First-principles data

OFR2 run on AuBe5-type ZrNi5 finished: cell volume per atom = 12.1 Å³ per atom
r2SCANh run on monoclinic molybdenum dioxide (P21/c) finished: cell volume per atom = 10.9 Å³ per atom; vs experiment: volume 10.96 Å³/atom (diffraction)
HSEsol run on chromium diantimonide (CrSb2) (Pnnm) finished: theoretical energy gap = 0.00 eV; vs experiment: band gap 0.1 eV (single crystal, activated resistivity)
SCAN run on CsCuZrS3 (Cmcm) finished: cell volume per atom = 24.0 Å³ per atom
vdW-DF-cx run on tetragonal barium molybdate finished: formation energy = -2.65 eV per atom; vs experiment: formation enthalpy -1550 kJ/mol (scheelite, tetragonal, powder, 298.15 K, solution calorimetry)
r2SCAN meta-GGA run on cobalt antimonate (CoSb2O6) (P42/mnm) finished: formation energy = -1.51 eV per atom
MS2 run on NaCrSi2O6 (C2/c) finished: elastic modulus C33 = 296 GPa, elastic modulus C44 = 73.8 GPa, elastic modulus C66 = 101 GPa
PBE+U run on zircon-type erbium orthovanadate finished: cell parameter a = 7.133 angstrom, c = 6.282 angstrom; vs experiment: a = 7.096, c = 6.273 Å (powder)
RPBE run on cubic perovskite potassium nickel trifluoride finished: bulk modulus B = 62 GPa; vs experiment: bulk modulus 85.07 GPa (perovskite, 298 K, adiabatic, ultrasonic pulse)
rev-vdW-DF2 run on γ-titanium aluminide (P4/mmm) finished: G_iso = 70.1 GPa, polycrystalline Young's modulus E = 175 GPa, Poisson's ratio (polycrystalline average) = 0.251, elastic modulus C11 = 205 GPa, elastic modulus C12 = 61.0 GPa, elastic modulus C13 = 87.7 GPa; vs experiment: TiAl (γ, P4/mmm): shear modulus 70.1 GPa, Young's modulus 170 GPa (approximate value), Poisson's ratio 0.238
SCAN run on β-NaFeO2-type zinc germanium nitride finished: cell parameter a = 5.446 angstrom, lattice constant b = 6.419 angstrom, c = 5.187 angstrom; vs experiment: a = 5.454, b = 6.441, c = 5.194 Å (diffraction, on the paper's own axes)
r2SCAN meta-GGA run on Ag2GeS3 (Cmc21) finished: cell volume per atom = 22.4 Å³ per atom; vs experiment: volume 22.06 Å³/atom (diffraction)